Calculated properties

## NaCrP2S7 (space group C2), -1.2% biaxial strain in the (001) plane
PBE0 results
calculated band gap: 3.65 eV

## zircon (ZrSiO₄), +0.5% biaxial strain parallel to (100)
HSE06@PBE results
calculated band gap: 6.79 eV
lab value: unstrained ZrSiO4 (I41/amd): band gap = 7.1 eV (estimate from synchrotron-excited luminescence spectra)

## Al₃YN₄ (space group #8), in the unit cell of InAl₃N₄
B3LYP results
calculated band gap: 4.64 eV

## Sc2GaAl3N6 (space group Cm), +2% uniaxial strain along [001]
DFT (LDA) results
calculated band gap: 3.14 eV